Simulation summary

1. wurtzite manganese mononitride: DFT (r2SCAN) (remark: the magnetic order is undecided) largest atomic magnetic moment 3.00 Bohr magnetons, μ_0M_s 0.00 T, magnitude of the spin polarisation P at the Fermi energy 0.00 % [observed: MnN (theta-MnN, tetragonally distorted NaCl type, I4/mmm): ordered moment 3.3 μB (for Mn, 300 K, neutron powder diffraction)]
2. Cu$_{3}$MgO$_{4}$ [P$\bar{4}$3n]: r2SCAN+U largest atomic magnetic moment 0.62 Bohr magnetons, μ_0M_s 0.00 T, energy of the lowest non-ferromagnetic order relative to the ferromagnetic state -20.5 meV per magnetic atom
3. Ti$_{2}$WO$_{6}$ [P2$_{1}$/c]: r2SCAN+U largest atomic magnetic moment 0.86 Bohr magnetons, μ_0M_s 0.00 T, energy of the lowest non-ferromagnetic order relative to the ferromagnetic state -33 meV per magnetic atom
4. Th$_{2}$Tc$_{3}$Fe [C2/m]: DFT (r2SCAN) largest atomic magnetic moment 2.73 Bohr magnetons, μ_0M_s 0.00 T, magnitude of the spin polarisation P at the Fermi energy 0.00 %, energy of the lowest non-ferromagnetic order relative to the ferromagnetic state -13 meV per magnetic atom
5. chromium selenide bromide [Pmmn]: r2SCAN+rVV10 (remark: the magnetic order is undecided) largest atomic magnetic moment 2.91 Bohr magnetons, μ_0M_s 0.49 T, energy of the lowest non-ferromagnetic order relative to the ferromagnetic state 0.0 meV per magnetic atom
6. Ca$_{5}$MgMn$_{2}$As$_{2}$F$_{10}$ [R$\bar{3}$m]: r2SCAN+U largest atomic magnetic moment 3.94 Bohr magnetons, μ_0M_s 0.00 T, energy of the lowest non-ferromagnetic order relative to the ferromagnetic state -156 meV per magnetic atom
7. Li5Nb2O8 [P1]: DFT (r2SCAN) (remark: the magnetic order is undecided) largest atomic magnetic moment 0.45 Bohr magnetons, μ_0M_s 0.07 T, energy of the lowest non-ferromagnetic order relative to the ferromagnetic state 0.0 meV per magnetic atom
8. Ni$_{2}$Pd$_{2}$Au [P$\bar{3}$]: DFT (r2SCAN) (remark: the magnetic order is undecided) largest atomic magnetic moment 0.86 Bohr magnetons, μ_0M_s 0.31 T, magnitude of the spin polarisation P at the Fermi energy 53 %, energy of the lowest non-ferromagnetic order relative to the ferromagnetic state 1 meV per magnetic atom
9. manganese phosphide [P6$_{3}$/mmc]: DFT (r2SCAN) largest atomic magnetic moment 3.02 Bohr magnetons, μ_0M_s 0.00 T, magnitude of the spin polarisation P at the Fermi energy 0.00 %, energy of the lowest non-ferromagnetic order relative to the ferromagnetic state -36.6 meV per magnetic atom [observed: MnP (B31, Pnma): saturation moment per atom 0.6 μB (2S per Mn from saturation magnetization); MnP (Pnma): ordered moment 1.29 μB (for Mn)]
10. CaCoCrVSe$_{6}$ [C2/m]: DFT (r2SCAN) (remark: the magnetic order is undecided) largest atomic magnetic moment 2.82 Bohr magnetons, μ_0M_s 0.21 T, magnitude of the spin polarisation P at the Fermi energy 41 %, energy of the lowest non-ferromagnetic order relative to the ferromagnetic state 3 meV per magnetic atom
11. LiZn$_{3}$Sc$_{2}$S$_{6}$ [P3m1]: r2SCAN+rVV10 (remark: the magnetic order is undecided) largest atomic magnetic moment 0.12 Bohr magnetons, μ_0M_s 0.02 T, magnitude of the spin polarisation P at the Fermi energy 33 %
12. FeSc$_{2}$TaS$_{6}$ [P$\bar{3}$1m]: r2SCAN+rVV10 largest atomic magnetic moment 3.06 Bohr magnetons, μ_0M_s 0.00 T, magnitude of the spin polarisation P at the Fermi energy 0.00 %, energy of the lowest non-ferromagnetic order relative to the ferromagnetic state -20 meV per magnetic atom
13. In$_{3}$MoO$_{6}$ [Ibca]: r2SCAN+U largest atomic magnetic moment 1.78 Bohr magnetons, μ_0M_s 0.00 T, energy of the lowest non-ferromagnetic order relative to the ferromagnetic state -5 meV per magnetic atom
14. FeSb3O6 [P21/c]: r2SCAN+U+rVV10 largest atomic magnetic moment 3.80 Bohr magnetons, μ_0M_s 0.00 T, energy of the lowest non-ferromagnetic order relative to the ferromagnetic state -213 meV per magnetic atom
15. Cu$_{2}$Al$_{2}$O$_{5}$ [P$\bar{1}$]: DFT (r2SCAN) largest atomic magnetic moment 0.61 Bohr magnetons, μ_0M_s 0.00 T, energy of the lowest non-ferromagnetic order relative to the ferromagnetic state -60 meV per magnetic atom
16. SrCrSi [P4/nmm]: DFT (r2SCAN) largest atomic magnetic moment 3.29 Bohr magnetons, μ_0M_s 0.00 T, magnitude of the spin polarisation P at the Fermi energy 0.00 %, energy of the lowest non-ferromagnetic order relative to the ferromagnetic state -79.2 meV per magnetic atom
17. RbKBa$_{5}$MgFe$_{4}$W$_{2}$O$_{19}$ [P3m1]: DFT (r2SCAN) largest atomic magnetic moment 3.73 Bohr magnetons, μ_0M_s 0.00 T, energy of the lowest non-ferromagnetic order relative to the ferromagnetic state -443 meV per magnetic atom
18. YMoSe$_{3}$ [C2/m]: r2SCAN+rVV10 largest atomic magnetic moment 1.05 Bohr magnetons, μ_0M_s 0.00 T, energy of the lowest non-ferromagnetic order relative to the ferromagnetic state -142 meV per magnetic atom
19. RuV$_{2}$O$_{5}$ [P$\bar{1}$]: r2SCAN+U largest atomic magnetic moment 1.48 Bohr magnetons, μ_0M_s 0.28 T, magnitude of the spin polarisation P at the Fermi energy 100 %, energy of the lowest non-ferromagnetic order relative to the ferromagnetic state -66 meV per magnetic atom
20. Mg$_{11}$Mn$_{7}$Fe$_{2}$GaRhGe$_{8}$O$_{40}$ [R3m]: r2SCAN+U largest atomic magnetic moment 4.18 Bohr magnetons, μ_0M_s 0.00 T, energy of the lowest non-ferromagnetic order relative to the ferromagnetic state -149 meV per magnetic atom
21. Y$_{5}$Fe$_{2}$Ni [P3m1]: DFT (r2SCAN) largest atomic magnetic moment 1.81 Bohr magnetons, μ_0M_s 0.18 T, magnitude of the spin polarisation P at the Fermi energy 24 %, energy of the lowest non-ferromagnetic order relative to the ferromagnetic state 8 meV per magnetic atom
22. Ti$_{3}$Ru$_{2}$Ir$_{3}$Si$_{2}$O$_{20}$ [Cmmm]: r2SCAN+U (remark: the magnetic order is undecided) largest atomic magnetic moment 0.31 Bohr magnetons, μ_0M_s 0.05 T, magnitude of the spin polarisation P at the Fermi energy 27 %, energy of the lowest non-ferromagnetic order relative to the ferromagnetic state -1 meV per magnetic atom
23. U$_{2}$TiC$_{2}$ [P2/c]: DFT (r2SCAN) (remark: the magnetic order is undecided) largest atomic magnetic moment 0.55 Bohr magnetons, μ_0M_s 0.00 T, magnitude of the spin polarisation P at the Fermi energy 0.00 %, energy of the lowest non-ferromagnetic order relative to the ferromagnetic state -2 meV per magnetic atom
24. NiCoIr$_{2}$O$_{6}$ [Pmn2$_{1}$]: r2SCAN+U (remark: the magnetic order is undecided) largest atomic magnetic moment 2.56 Bohr magnetons, μ_0M_s 0.00 T, magnitude of the spin polarisation P at the Fermi energy 0.00 %, energy of the lowest non-ferromagnetic order relative to the ferromagnetic state -71 meV per magnetic atom
25. CsBeVS3 [P21/m]: DFT (r2SCAN) largest atomic magnetic moment 1.74 Bohr magnetons, μ_0M_s 0.00 T, energy of the lowest non-ferromagnetic order relative to the ferromagnetic state -3 meV per magnetic atom
26. Mn$_{2}$Pd$_{9}$Cd [P4/mmm]: DFT (r2SCAN) largest atomic magnetic moment 4.18 Bohr magnetons, μ_0M_s 0.00 T, magnitude of the spin polarisation P at the Fermi energy 0.00 %, energy of the lowest non-ferromagnetic order relative to the ferromagnetic state -8 meV per magnetic atom
27. YCoSi2 [P21/m]: DFT (r2SCAN) largest atomic magnetic moment 0.60 Bohr magnetons, μ_0M_s 0.11 T, magnitude of the spin polarisation P at the Fermi energy 32 %, energy of the lowest non-ferromagnetic order relative to the ferromagnetic state 10 meV per magnetic atom
28. CoFe$_{3}$V$_{2}$O$_{10}$ [P1]: r2SCAN+U largest atomic magnetic moment 3.89 Bohr magnetons, μ_0M_s 0.00 T, energy of the lowest non-ferromagnetic order relative to the ferromagnetic state -86 meV per magnetic atom
29. mackinawite (iron(II) sulfide): BEEF-vdW largest atomic magnetic moment 2.04 Bohr magnetons, μ_0M_s 0.00 T, magnitude of the spin polarisation P at the Fermi energy 0.00 %, energy of the lowest non-ferromagnetic order relative to the ferromagnetic state -57 meV per magnetic atom [observed: FeS (hexagonal): ordered moment 4 μB (for Fe, neutron diffraction)]
30. Ba$_{5}$C$_{2}$F$_{2}$ [C2/m]: DFT (r2SCAN) (remark: the magnetic order is undecided) largest atomic magnetic moment 0.23 Bohr magnetons, μ_0M_s 0.00 T, magnitude of the spin polarisation P at the Fermi energy 0.00 %, energy of the lowest non-ferromagnetic order relative to the ferromagnetic state -2 meV per magnetic atom
31. D03 Fe3Co [Fm-3m]: DFT (r2SCAN) largest atomic magnetic moment 2.87 Bohr magnetons, μ_0M_s 2.48 T, magnitude of the spin polarisation P at the Fermi energy 21 %, energy of the lowest non-ferromagnetic order relative to the ferromagnetic state 290 meV per magnetic atom [observed: Fe3Co (phase not stated): saturation magnetisation 2.504 T (298 K)]
32. Zn$_{2}$Ni$_{2}$O$_{5}$ [C2/m]: r2SCAN+U largest atomic magnetic moment 1.13 Bohr magnetons, μ_0M_s 0.26 T, magnitude of the spin polarisation P at the Fermi energy 100 %, energy of the lowest non-ferromagnetic order relative to the ferromagnetic state 4 meV per magnetic atom